{"compound": "MoSi2-type OsAl2", "system": "biaxially strained by +0.5% in the (110) plane", "method": "GW (G₀W₀@PBEsol)", "theoretical minimum vertical band gap [eV]": 1.861}
{"compound": "rocksalt magnesium sulfide", "system": "uniaxial strain ∥ [110]: -1.5%", "method": "PW91", "theoretical minimum vertical band gap [eV]": 3.821}
{"compound": "alpha-lithium antimonide", "method": "GW (G₀W₀@PBEsol)", "theoretical minimum vertical band gap [eV]": 2.534, "observed": "Li3Sb (Fm-3m): smallest direct gap = 3.1 eV (film, optical)"}
{"compound": "half-Heusler titanium cobalt antimonide", "system": "under 8 GPa", "method": "B3LYP", "theoretical minimum vertical band gap [eV]": 3.111}
{"compound": "rhombohedral sodium azide", "system": "under 10 GPa", "method": "PBE0@PBE", "theoretical minimum vertical band gap [eV]": 6.224}
{"compound": "trigonal ordered Ge0.25Si0.75", "space_group": "P3m1, no. 156", "method": "WC", "theoretical minimum vertical band gap [eV]": 0.626}
{"compound": "B1 potassium hydride", "method": "HSE06@PBE", "theoretical minimum vertical band gap [eV]": 4.506}
{"compound": "magnesite (magnesium carbonate)", "space_group": "R-3c, no. 167", "method": "GLLB-SC", "theoretical minimum vertical band gap [eV]": 8.910}
{"compound": "rocksalt lithium chloride", "system": "biaxially strained by -3% in the (110) plane", "method": "r2SCAN", "theoretical minimum vertical band gap [eV]": 7.546, "observed": "unstrained LiCl (NaCl structure, Fm-3m): band gap = 9.5 eV (approximate value)"}
{"compound": "rhombohedral KLaO2", "space_group": "R-3m, no. 166", "method": "PBEsol", "theoretical minimum vertical band gap [eV]": 3.749}
{"compound": "wurtzite aluminum arsenide", "space_group": "P63mc, no. 186", "method": "PBEsol", "theoretical minimum vertical band gap [eV]": 1.705, "observed": "AlAs (cubic, F-43m): smallest direct gap = 2.95 eV"}
{"compound": "trigonal lithium zirconium nitride (Li2ZrN2)", "space_group": "P-3m1, no. 164", "system": "biaxially strained by -1.6% in the (0001) plane", "method": "LDA", "theoretical minimum vertical band gap [eV]": 2.186}
{"compound": "rocksalt barium sulfide", "space_group": "Fm-3m, no. 225", "method": "r2SCAN", "theoretical minimum vertical band gap [eV]": 2.666, "observed": "smallest direct gap = 3.94 eV (NaCl type, single crystal, 2 K, direct gap at X point)"}
{"compound": "tetragonal ordered Ga0.5Al0.5N", "space_group": "P4/mmm, no. 123", "system": "biaxially strained by -1.2% in the (001) plane", "method": "PBEsol", "theoretical minimum vertical band gap [eV]": 2.378}
{"compound": "lithium fluoride (LiF)", "system": "biaxially strained by +0.5% in the (111) plane", "method": "SCAN", "theoretical minimum vertical band gap [eV]": 9.998, "observed": "unstrained LiF (Fm-3m): band gap = 14.0 eV"}
{"compound": "cubic cesium calcium bromide", "method": "GW (G₀W₀@PBEsol)", "theoretical minimum vertical band gap [eV]": 6.929}
{"compound": "rhombohedral TiSiC2", "space_group": "R3m, no. 160", "system": "+1.5% (0001) biaxial strain, out-of-plane dimension fixed", "method": "HSEsol", "theoretical minimum vertical band gap [eV]": 2.238}
{"compound": "tetragonal GaAl2P2As", "space_group": "I-4m2, no. 119", "method": "GW (G₀W₀@PBEsol)", "theoretical minimum vertical band gap [eV]": 2.447}
{"compound": "trigonal barium antimonate (BaSb2O6)", "space_group": "P-31m, no. 162", "system": "at the lattice parameters of SrSb2O6", "method": "PBE0@PBE", "theoretical minimum vertical band gap [eV]": 5.612}
{"compound": "trigonal CaGaGeH", "space_group": "P3m1, no. 156", "method": "HSE06+D3(BJ)", "theoretical minimum vertical band gap [eV]": 1.597}
{"compound": "sphalerite-type cadmium selenide", "system": "under 4 GPa", "method": "HSE06", "theoretical minimum vertical band gap [eV]": 1.393, "observed": "CdSe (sphalerite, F-43m) at ambient pressure: band gap = 1.7 eV (300 K, direct)"}
{"compound": "InBPSb", "space_group": "R3m", "system": "+3% biaxial strain in the (0001) plane, other dimensions held", "method": "HSE06@PBE", "theoretical minimum vertical band gap [eV]": 1.002}
{"compound": "zinc-blende BeS", "space_group": "F-43m", "system": "+0.8% uniaxial strain along [111]", "method": "HSE06", "theoretical minimum vertical band gap [eV]": 6.804}
{"compound": "tetragonal KLiS", "space_group": "P4/nmm, no. 129", "method": "PBE0@PBE", "theoretical minimum vertical band gap [eV]": 5.030}